First-principles data

Formula & Space group & Case & Method & Calculated minimum direct energy gap [eV] & experiment \\
\hline
ordered SnSe0.5Te0.5 & R-3m, No. 166 & (11-20) facet, thickness t = 4.4 Å & LDA & 1.159 & - \\
Ru2GeSi & P21 & - & AM05 & 0.275 & RuSi0.5Ge0.5 (alloy, P213): band gap = 0.2 eV (electrical transport) \\
F6NaP & Fm-3m, No. 225 & (001) facet, thickness t = 7.8 Å & PBE0@PBE & 10.31 & - \\
ordered Sb2Se1.5S1.5 & Pmn21, No. 31 & isolated sheet, 1-layer slab & HSE06@PBE & 1.724 & Sb2Se1.5S1.5 (alloy, Pnma): band gap = 1.33 eV (nanostructure, optical absorption) \\
orthorhombic Bi2Se3 & Pnma, No. 62 & - & optB86b-vdW & 0.923 & Bi2Se3 (tetradymite, R-3m): band gap = 0.27 eV (298 K) \\
Cs2SiF6 & Fm-3m & (110) surface, 6.3 Å film & PBE & 6.977 & - \\
β-GaSe & P63/mmc, No. 194 & - & HSE06@PBE & 1.564 & smallest direct gap = 1.97 eV (powder, diffuse reflectance) \\
A-type O3Y2 & - & (0001) facet, thickness t = 17.4 Å & HSEsol & 5.637 & bulk O3Y2 (Ia-3): band gap = 5.6 eV (approximate) \\
Br2Ca & - & film with its surfaces parallel to the (001) planes, approximately 11 Å thick & LAK & 4.716 & - \\
CGeSi6 & P3m1, No. 156 & (11-20) facet, thickness t = 7.4 Å & PBE & 0.622 & - \\
GeSb2SeTe3 & R3m, No. 160 & - & WC & 0.421 & - \\
Na4S4Sn & P-421c, No. 114 & (001) facet, thickness t = 10.5 Å & HSE06@PBE & 3.036 & - \\